Computed values

CuXeI (space group P21/c) | r²SCAN+D4 | enthalpy of formation -0.1 eV/atom
Eu2TeF2 (space group I4/mmm) | DFT (r2SCAN) | enthalpy of formation -3.2 eV/atom
NbRhSn (space group P63/mmc), spin polarization neglected | DFT (r2SCAN) | enthalpy of formation -0.4 eV/atom
CaYSi2 (space group Pmma) | DFT (r2SCAN) | enthalpy of formation -0.7 eV/atom
RbPt2 (space group Fd-3m) | DFT (PBE) | enthalpy of formation 0.0 eV/atom
Ag2HgBr4 (space group Fd-3m) | r²SCAN+rVV10 | enthalpy of formation -0.5 eV/atom
CeIrSb (space group Pnma) | DFT (PBEsol) | enthalpy of formation -0.8 eV/atom
antifluorite K2S | DFT (r2SCAN) | enthalpy of formation -1.3 eV/atom; vs experiment: formation enthalpy -380.7 kJ/mol (298 K)
Rb2B9C2N7 (space group Cmcm) | DFT (r2SCAN) | enthalpy of formation -1.0 eV/atom
CeRh (space group Cmcm) | DFT (PBE) | enthalpy of formation -0.7 eV/atom
Na5TeCl3 (space group Cm) | r²SCAN+rVV10 | enthalpy of formation -1.7 eV/atom
Rh14Cu6Sn9 (space group C2/m) | DFT (r2SCAN) | enthalpy of formation -0.4 eV/atom
Ta3BBi (space group Cmcm), spin polarization neglected | r²SCAN+rVV10 | enthalpy of formation -0.3 eV/atom
chalcopyrite ZnSiAs2 (space group I-42d) | r²SCAN+rVV10 | enthalpy of formation -0.3 eV/atom; vs experiment: formation enthalpy -92.9 kJ/mol
Y2PoO2 (space group I4/mmm) | hybrid DFT (HSE06) | enthalpy of formation -3.0 eV/atom
LuNi4Cd (space group F-43m) | r²SCAN+rVV10 | enthalpy of formation -0.3 eV/atom
BiIrWO6 (space group Pna21) | DFT (r2SCAN) | enthalpy of formation -1.6 eV/atom
PaPt3Ge (space group P4/nmm) | DFT (r2SCAN) | enthalpy of formation -0.8 eV/atom
BeGaAlTe4 (space group I-4) | r²SCAN+rVV10 | enthalpy of formation -0.5 eV/atom
ferrielectric CuInP2S6 | DFT (r2SCAN) | enthalpy of formation -0.4 eV/atom
tetragonal Ruddlesden-Popper Sr3Hf2O7 | DFT (r2SCAN) | enthalpy of formation -3.5 eV/atom
In(HCO2)2(OH) (space group I-42d) | DFT (r2SCAN) | enthalpy of formation -1.2 eV/atom
Cs5Mo4O13(OH)3 (space group P1) | DFT (r2SCAN) | enthalpy of formation -2.0 eV/atom
YOF (space group P-43m) | DFT (r2SCAN) | enthalpy of formation -4.2 eV/atom; vs experiment: YOF (R-3m): formation enthalpy -1235 kJ/mol (powder, 298 K, oxide melt drop solution calorimetry)
RbOH (space group Pnma) | DFT (r2SCAN) | enthalpy of formation -1.4 eV/atom; vs experiment: RbOH (P21/m): formation enthalpy -418 kJ/mol (298.15 K)
Tl2Re3Se6 (space group C2/c) | r²SCANh | enthalpy of formation -0.5 eV/atom
NbRh11 (space group P-62m) | DFT (PBE) | enthalpy of formation -0.1 eV/atom
Ba3BN3 (space group P4/mmm) | DFT (r2SCAN) | enthalpy of formation -1.0 eV/atom
KBaSrPt (space group P3m1) | r²SCAN+rVV10 | enthalpy of formation -0.5 eV/atom
ScRhP (space group P-62m) | DFT (r2SCAN) | enthalpy of formation -1.4 eV/atom
LiCd7PdRh15O32 (space group R3m) | DFT (r2SCAN) | enthalpy of formation -1.1 eV/atom
YCuGe (space group P63/mmc) | DFT (r2SCAN) | enthalpy of formation -0.8 eV/atom